DFT results

With r2SCAN meta-GGA, we obtain for Co3Ni in #139 a mean atomic volume of 11 Å³ per atom.

With HSEsol, we obtain for Tl4CdF6 in #139 a mean atomic volume of 20 Å³ per atom.

Calculations on SrTe2 in I4/mcm with r2SCAN meta-GGA yield a mean atomic volume of 35 Å³ per atom.

Calculations on MgAl2S4 in #121 (no spin) with r2SCAN meta-GGA yield a mean atomic volume of 22 Å³ per atom. Experiment gives MgAl2S4 (Pnma) a volume of 19.10 Å³/atom (diffraction).

With r²SCAN+rVV10, we obtain for ZnPdCl6 in R3 a mean atomic volume of 23 Å³ per atom.

Calculations on Ba2ScOsO6 in #166 with r2SCAN meta-GGA yield a mean atomic volume of 14 Å³ per atom.

With r²SCAN+U, we obtain for NaAlSiO4 in #147 a mean atomic volume of 12 Å³ per atom. When NaAlSiO4 (P32) is measured, the volume is 13.44 Å³/atom (300 K, diffraction).

Calculations on B2O3 in #98 with r2SCAN meta-GGA yield a mean atomic volume of 82 Å³ per atom. Experiment gives B2O3 (P3121) a volume of 9.05 Å³/atom (diffraction).

With r²SCAN+rVV10, we obtain for PbBe(OH)4 in #4 a mean atomic volume of 9 Å³ per atom.

Calculations on Ag5Fe3Ga2S10 in #6 with r²SCAN+rVV10 yield a mean atomic volume of 21 Å³ per atom.

Calculations on RbYO2 in #166 with DFT (PBE) yield a mean atomic volume of 17 Å³ per atom.

With r2SCAN meta-GGA, we obtain for scheelite-type CeVO4 a mean atomic volume of 13 Å³ per atom. As measured, CeVO4 (I41/amd) has a volume of 14.62 Å³/atom (diffraction).

Calculations on β-MoB in #63 with DFT (PBE) yield a mean atomic volume of 10 Å³ per atom. In experiments on MoB (I41/amd), the volume is 10.23 Å³/atom (diffraction).

Calculations on TaNbCN in #160 with r2SCAN meta-GGA yield a mean atomic volume of 11 Å³ per atom.

With r²SCAN+rVV10, we obtain for Y(OH)Se·2H2O in Amm2 a mean atomic volume of 11 Å³ per atom.

With r2SCAN meta-GGA, we obtain for Ba2Ca2Fe4O9 in #139 a mean atomic volume of 13 Å³ per atom.

Calculations on CaSn(BO3)2 in #167 with r2SCAN meta-GGA yield a mean atomic volume of 11 Å³ per atom. Experimentally, CaSn(BO3)2 (R-3) has a volume of 10.96 Å³/atom (diffraction).

Calculations on ZnHfN2 in P3m1 with DFT (PBEsol) yield a mean atomic volume of 12 Å³ per atom.

Calculations on AgIn2AsSe2 in #119 with r²SCAN+rVV10 yield a mean atomic volume of 28 Å³ per atom.

With r2SCAN meta-GGA, we obtain for Si7O2N7H3 in #1 a mean atomic volume of 12 Å³ per atom.

With DFT (PBE), we obtain for B20 FeGe a mean atomic volume of 13 Å³ per atom. In experiments on it, the volume is 12.89 Å³/atom (diffraction).

Calculations on Cs3W2Br9 in #160 with r²SCAN+rVV10 yield a mean atomic volume of 33 Å³ per atom.

Calculations on CaYbZn2In2 in #164 with r2SCAN meta-GGA yield a mean atomic volume of 23 Å³ per atom.

Calculations on RbKYTaO5 in P4/nmm with r2SCAN meta-GGA yield a mean atomic volume of 16 Å³ per atom.

With r²SCAN+rVV10, we obtain for Rb2Ba3Cu2Sb2S10 in C2/m a mean atomic volume of 26 Å³ per atom.

With r²SCAN+rVV10, we obtain for CaUO3 in #62 a mean atomic volume of 15 Å³ per atom.

With r2SCAN meta-GGA, we obtain for Ag2IrO2(AsO4) in C2/m a mean atomic volume of 13 Å³ per atom.

Calculations on MgAu7Sb in #38 with r²SCAN+rVV10 yield a mean atomic volume of 19 Å³ per atom.

Calculations on Cs2YIO6 in #225 with DFT (PBE) yield a mean atomic volume of 16 Å³ per atom.

Calculations on CsCoMn2O6 in #12 with r²SCAN+U yield a mean atomic volume of 15 Å³ per atom.

With r²SCAN+U, we obtain for Sr2SnWO6 in #14 a mean atomic volume of 15 Å³ per atom.

Calculations on Ti2FeCu2 in #139 with r2SCAN meta-GGA yield a mean atomic volume of 13 Å³ per atom.